First-principles data

crystal	symmetry	case	theory	remark	result	expt.
NaLiPo	P4/nmm	P substituting for Po, 1 in 8	PET-MAD-S 1.6 (machine-learned potential)	-	substitution energy 1.8 eV	-
NiAlP	F-43m	(110) surface, 15.4 Å film	DFT-LDA	-	work function φ 4.6 eV	-
RbKSb2S4	C2	-	HISS	-	theoretical electronic band gap 2.7 eV	-
Zn₂Sn₂P₂BiSb	P1, #1	-	r2SCAN meta-GGA	-	ZnSnPSb–ZnSnPBi mixing energy (Cc endmembers as reference) 1.578 meV per atom	-
V₃Co₁₃	Amm2, #38	-	DFT (PBEsol)	doubtful	density of states within about 0.4 eV of the Fermi energy 1.284 states/eV per atom; maximum atom-resolved spin moment 1.358 μ_B	-
CuZn₂GaSe₄	R3m, #160	neutral missing selenium atom (v_{Se}) (next to 1 Ga and 3 Zn), 32-atom cell	BEEF-vdW	-	density of states within about 0.4 eV of the Fermi energy 0.202 states/eV per atom	-
BaPtZn	P-6m2	(11-20) surface, 4.4 Å film	DFT (PBEsol)	-	surface energy γ 0.7 J/m²	-
W2S2SeTe	P3m1	-	r2SCAN+rVV10	-	cell parameter a 3.285 Å; length of lattice vector c 26.25 Å	-
Ca₃MgIn₄	P4/mmm, #123	(1 1 0) face, 7.9 Å film	HSEsol	doubtful: the cell's symmetry or starting geometry may have kept it from a lower structure	work function φ 3.5 eV	-
U2PtC2	I4/mmm	Sr substituting for U, 1 in 10	DFT (PBEsol)	-	density of states within about 0.4 eV of the Fermi energy 1.713 states/eV per atom; spin polarisation in the vicinity of the Fermi level 49.03 %; total spin moment per cell 9.173 μ_B; maximum atom-resolved spin moment 0.868 μ_B	-
Ti3Se2	I4/mmm	sheet, 1 layer	r2SCAN+D3(BJ)	-	density of states within about 0.2 eV of the Fermi energy 0.412 states/eV per atom	-
Pb₃O₄	P4₂/mbc, #135	-	HSE06 hybrid DFT	doubtful: it includes the strain energy of another functional's geometry	ΔE_f -1.0 eV atom⁻¹	formation enthalpy -718.6 kJ/mol (298 K, Kubaschewski thermochemical tables)